Simulation summary

According to PBEsol, the vanadium aluminum carbide V6Al2C [Immm] has a bulk modulus of 195 GPa.

At the HSE06 level, Pb3MgSe2Te2 [R3m] shows a volume per atom of 30 Å^3/atom.

At the r2SCAN level, the hafnium germanide Hf2Ge [I4/mcm] (sheared by +4.5% between the [001] and [110] axes) shows a frequency of the lowest Γ-point optical mode (negative values denote imaginary frequencies) of 91.26 cm⁻¹.

According to MS2, TiNH [F-43m] has a formation energy from the elements of -0.9 eV per atom.

According to PET-MAD-S 1.6 (machine-learned potential), Ag3PS4 [P-43m] (+0.5% equibiaxial strain in (111)) has a volume per atom of 22 Å^3/atom. When unstrained Ag3PS4 (Pmn21) is measured, the volume is 21.32 Å³/atom (diffraction).

According to BEEF-vdW, the magnesium yttrium telluride MgY2Te4 [R-3m] (remark: without LO-TO splitting) has a highest phonon wavenumber at q = 0 (without LO–TO splitting) of 228 cm⁻¹.

At the PBEsol level, Ag2ZnSiS2Se2 [C2] shows a directionally averaged hole effective mass (harmonic mean) of 0.983 m0, a Hill-averaged shear modulus GH of 20.05 GPa, an isotropic Young's modulus in the Voigt–Reuss–Hill (VRH) scheme of 54.58 GPa, a maximum zone-centre vibrational frequency of the computational cell of 482.5 cm⁻¹, a Hill-averaged Poisson ratio of 0.361 and a longitudinal sound speed in the polycrystalline material of 4.257 km s⁻¹.

According to PET-MAD-S 1.6 (machine-learned potential), intermetallic Sc3Zn2Al [P-3m1] has a volume per atom of 19 Å^3/atom.

At the PBEsol level, intermetallic Mg6AgGa2 [P-62m] (remark: without LO-TO splitting) shows a highest phonon wavenumber at q = 0 (without LO–TO splitting) of 263 cm⁻¹.

According to BEEF-vdW, Zn4SSe2Te [I-42m] (ε_[001] = -1%, uniaxial) has an E_strained − E_unstrained of 0.369 meV/atom and a σ_uniaxial (tensile > 0) of -0.433 GPa.

At the PBEsol level, intermetallic AgMg3Zn2 [Amm2] shows a bulk modulus of 59 GPa.

At the OFR2 level, intermetallic Hf2Mn3Fe [R-3m] (+2% [0001] uniaxial strain, lateral dimensions fixed) shows an average DOS within approximately ±0.2 eV of the Fermi level of 0.799 states/eV per atom, an electron spin polarization in an energy window around EF of 23.17 % and a maximum atom-resolved spin moment of 1.774 μ_B.

According to r2SCAN, Hf3SiO8 [Immm] has a cell length a of 6.195 Å, a lattice parameter b of 6.582 Å, a unit cell dimension c of 6.652 Å, a crystallographic density Dx of 8.469 g/cc and a mean NN distance of 1.911 Å.

At the rVV10 level, the molybdenum selenide MoSe2 [R-3m] shows a calculated band gap of 0.0 eV. In experiments on MoSe2 (P63/mmc), the band gap is 1.06 eV (single crystal, indirect, photocurrent spectroscopy).

According to r2SCAN+D3(BJ), HfZr2Se3Te3 [P3m1] has a formation energy from the elements of -1.3 eV per atom.

According to r2SCAN, VCu2Al [Fm-3m] has a reflectance at 589 nm of 45.58 %, an optical constant n at 193 nm of 1.478 and an extinction coefficient at 193 nm of 2.737.

According to PET-OMat-S+D3(BJ) (machine-learned potential), GaS [R-3m] has a volume per atom of 21 Å^3/atom. As measured, GaS (P63/mmc) has a volume of 21.57 Å³/atom (diffraction).

At the PBEsol level, InAl5As4Sb2 [P3m1] shows an elastic stiffness c44 of 24.45 GPa, a Hill-averaged Poisson ratio of 0.292, a Vickers hardness (empirical model) of 4.388 GPa, a longitudinal sound speed in the polycrystalline material of 4.812 km s⁻¹, a transverse wave speed cT in a polycrystalline solid of 2.606 km s⁻¹ and an elastic Debye temperature θD of 293.6 K.

According to r2SCAN, intermetallic Ca2PdNiZn [Imm2] (at p = 20 GPa) has a volume per atom of 16 Å^3/atom.

At the PBEsol level, the scandium copper selenide ScCuSe2 [P-421m] (cell parameters taken from ScCuS2) shows a calculated minimum direct band gap of 0.732 eV.

At the PBEsol level, Cd3ZnSe4 [R3m] (remark: without LO-TO splitting) shows a highest phonon wavenumber at q = 0 (without LO–TO splitting) of 221 cm⁻¹.

At the r2SCAN level, intermetallic MnFe2 [Cmcm] (+2.4% equibiaxial strain in (100)) shows a maximum first-shell bond length around manganese of 2.496 Å and a lattice strain Δd/d0 of the (100) planes of -1.535 %.

At the HSE06 level, MgHg2Zn3Se6 [P3m1] shows a calculated band gap of 1.2 eV.

At the PBEsol level, Na2TlPS4 [I-42m] (remark: doubtful) shows a directionally averaged hole effective mass (harmonic mean) of 0.735 m0.

According to MACE-MPA-0 (machine-learned potential), BaZrAs2O8 [C2/m] has a volume per atom of 17 Å^3/atom.

At the r2SCAN level, intermetallic HfZrAg2 [P4mm] shows a formation energy from the elements of -0.1 eV per atom.

At the PBEsol level, Na2NbO3F [I4mm] shows a formation energy from the elements of -2.6 eV per atom.

According to r2SCAN, intermetallic Nb5Ir [P2/m] has a volume per atom of 17 Å^3/atom.

According to PET-OMat-S (machine-learned potential), the scandium ruthenium phosphide Sc6RuP2 [P-62m] has a frequency of the lowest Γ-point optical mode (negative values denote imaginary frequencies) of 57.74 cm⁻¹.

At the optPBE-vdW level, the strontium copper oxide Sr2CuO3 [Immm] shows a formation energy from the elements of -2.3 eV per atom.

At the r2SCAN level, the iron cobalt germanide Fe2Co3Ge [P-3m1] (ε_[0001] = -2%, uniaxial) shows a frequency of the lowest Γ-point optical mode (negative values denote imaginary frequencies) of 181.3 cm⁻¹.

According to r2SCAN, the manganese gallium germanide MnGaGe [P4/nmm] (-2.4% equibiaxial strain in (100)) has a total magnetic moment per atom of 1.0 μB per atom. In experiments on unstrained MnGaGe (Cu2Sb type, P4/nmm), the saturation moment per atom is 0.553 μB.